{"compound": "Mn4NiSn4", "space_group": "#194", "method": "r²SCAN", "largest atomic magnetic moment [μB]": 3.84, "magnetization [T]": 0.00, "unsigned degree of spin polarisation at E_F [%]": 0.0, "lowest energy among non-FM spin configurations, referenced to FM [meV per magnetic atom]": -14}
{"compound": "MnPtBe2", "space_group": "#216", "method": "r²SCAN", "largest atomic magnetic moment [μB]": 3.41, "magnetization [T]": 0.86, "unsigned degree of spin polarisation at E_F [%]": 21, "lowest energy among non-FM spin configurations, referenced to FM [meV per magnetic atom]": 44}
{"compound": "CsI", "space_group": "P-6m2", "method": "GGA-PBE", "V/N [A^3/atom]": 259.2, "experimental value": "CsI (Pm-3m): volume = 47.62 Å³/atom (diffraction)"}
{"compound": "Mn2Co2RhSb", "space_group": "#164", "method": "r²SCAN", "V/N [A^3/atom]": 13.6}
{"compound": "CdMn3S4", "space_group": "P-43m", "method": "r²SCAN", "V/N [A^3/atom]": 22.4}
{"compound": "La3Co2Sb3O14", "space_group": "#166", "method": "r2SCAN+U", "density ρ [g/cc]": 6.46, "decomposition energy ΔE_d (compound minus competing phases) [meV per atom]": -9}
{"compound": "Sr2MgMn2P2O2", "space_group": "#119", "method": "r²SCAN", "magnetic moment per atom [μB per atom]": 0.00}
{"compound": "HfFe4Sn", "space_group": "#216", "method": "r²SCAN", "density ρ [g/cc]": 9.80, "decomposition energy ΔE_d (compound minus competing phases) [meV per atom]": 14, "cohesive energy [eV atom⁻¹]": 4.83, "DOS at E_F [per eV per atom]": 1.14}
{"compound": "Cs3Co2Fe3O10", "space_group": "#122", "method": "r2SCAN+U", "calculated bandgap energy [eV]": 1.77}
{"compound": "AgAlS2", "space_group": "#156", "method": "r2SCAN+rVV10", "VB-edge S(p) orbital fraction [%]": 78, "Ag d-orbital contribution to the top of the valence band [%]": 16}
{"compound": "InS", "space_group": "#166", "method": "r2SCAN+rVV10", "calculated bandgap energy [eV]": 0.27, "experimental value": "InS (orthorhombic, Pnnm): band gap = 2.11 eV (single crystal, 10 K, optical absorption)"}
{"compound": "Zn2Ni3SbO8", "space_group": "R-3m", "method": "r²SCAN", "V/N [A^3/atom]": 10.7}